Calculations on rocksalt niobium carbide (+2.4% biaxial strain in (001), no Poisson relaxation) with PET-MAD-S 1.6 (machine-learned potential) (remark: without LO-TO splitting) yield an ω_max(Γ) of 457 cm⁻¹. In the lab, unstrained NbC (Fm-3m) shows a zone-centre TO phonon of 17 THz (zone-centre optical mode, TO and LO not distinguished).
With rVV10, we obtain for CrFeRh2 (Pmmm) (remark: doubtful) a calculated band-gap energy of 0.00 eV.
With PBE, we obtain for orthorhombic BaO6SrTiZr (Pmmm) (under 8 GPa) an average electron effective mass of 0.60 m₀.
Calculations on L10 FePt (P4/mmm) (under 6 GPa) with PBEsol yield a cell parameter a of 3.144 angstrom, a cell length c of 2.677 angstrom, a density ρ of 15.75 g/cm³, a nearest-neighbor distance averaged over all atoms of 2.595 angstrom, a minimum first-shell distance around Fe of 2.595 angstrom and a longest Fe bond length in the first coordination shell of 2.677 angstrom. When FePt (P4/mmm) at ambient pressure is measured, a = 2.722, c = 3.7 Å. When FePt (tetraferroplatinum, P4/mmm) at ambient pressure is measured, the density is 15.07 g/cm³.
Calculations on a 2D form of STeTi (in-plane uniaxial ε = +1.5%, ⊥ shortest lattice translation, other dimensions kept constant) with PET-OMat-S (machine-learned potential) yield an energy relative to the unstrained structure of 1.448 meV atom⁻¹ and a uniaxial membrane stress (negative in compression) of 0.841 N/m.
Calculations on Co3Al (Immm) with BLYP yield a V/N of 12.0 Å^3/atom.
With PBEsol, we obtain for corundum-type Mg4O9Ta2 (P-3c1) an average electron effective mass of 1.11 m₀.
With PBE, we obtain for tetragonal Cu3MnN (P4/mmm) (remark: not the ground state) a near-Fermi-level density of states (DOS, window half-width ≈ 0.2 eV) of 0.442 states/eV per atom, a spin polarisation in the vicinity of the Fermi level of -52.23 % and a highest spin magnetic moment among all atomic sites of 2.901 Bohr magnetons.
Calculations on Ga4AsSb3 (Cm) (at 1 GPa) with PBEsol yield a V/N of 26.7 Å^3/atom.
With PBE, we obtain for hexagonal CrSe4W (P-6m2) an average electron effective mass of 1.42 m₀.
With B3LYP, we obtain for trigonal MoSSe3W (P3m1) ([11-20] axis strained uniaxially by +1%) a calculated band-gap energy of 1.58 eV.
With LDA, we obtain for trigonal GaIn2N4Sc (P3m1) a V/N of 13.9 Å^3/atom.